With r2SCAN+rVV10, we obtain for CaRu<sub>2</sub>As<sub>2</sub> (I4/mmm, tetragonal) a shear modulus G of 62 GPa and a Young modulus of 157 GPa.
With r2SCAN, we obtain for the (0001) surface of Zr3TiFe8 (R3m) a surface energy σ of 2.44 J/m2.
Calculations on Ga3AlSe4 (P63mc) with HSE06 yield a computed minimum direct band gap of 2.09 eV.
With r2SCAN, we obtain for FePd<sub>10</sub>B<sub>3</sub> (Fm-3m, cubic) a formation energy per atom of -0.16 eV/atom.
Calculations on olivine-type Mn<sub>2</sub>SiS<sub>4</sub> with r2SCAN yield a shear modulus G of 31 GPa and a Young modulus of 80 GPa.
With r2SCAN, we obtain for SrW2O6 (C2/m) a formation energy per atom of -2.56 eV/atom.
When Fe3Pt (Pm-3m) is measured, the ordered moment is 2.7 μB (for Fe) and the saturation moment per atom is 2.2 μB (Cu3Au (L1_2) type, ordered, extrapolated to 0 K, magnetization). With r2SCAN, we obtain for L12 Fe<sub>3</sub>Pt (Pm-3m, cubic) a largest local moment of 3.11 μB, a spontaneous magnetization of 2.08 T, a Fermi-level spin polarization magnitude of 77 % and a magnetic energy difference ΔE = E<sub>other</sub> − E<sub>FM</sub> (lowest-energy other order) of 118 meV per magnetic atom.
With r2SCAN, we obtain for a (131)-oriented surface of Mn<sub>5</sub>Fe (Cmmm, orthorhombic) a surface energy σ of 1.86 J/m2.
With DD-r2SCANH with spin-orbit coupling, we obtain for Ba<sub>2</sub>InSbS<sub>5</sub> (Pnma, orthorhombic) a computed E<sub>gap</sub> of 3.26 eV.
With r2SCAN+rVV10, we obtain for Al5As3Se3 (Pmm2) an atomic volume of 23.8 Å³ per atom.
Calculations on Y<sub>3</sub>MnO<sub>7</sub> (Amm2, orthorhombic) with HSE06 yield a computed minimum direct band gap of 0.85 eV.
In the lab, V3Ge (cubic, Pm-3n) shows a formation enthalpy of -141.2 kJ/mol, or -0.3659 eV/atom (298 K). Calculations on Cr3Si-type V<sub>3</sub>Ge (spin-restricted) with r2SCAN yield a formation energy per atom of -0.38 eV/atom.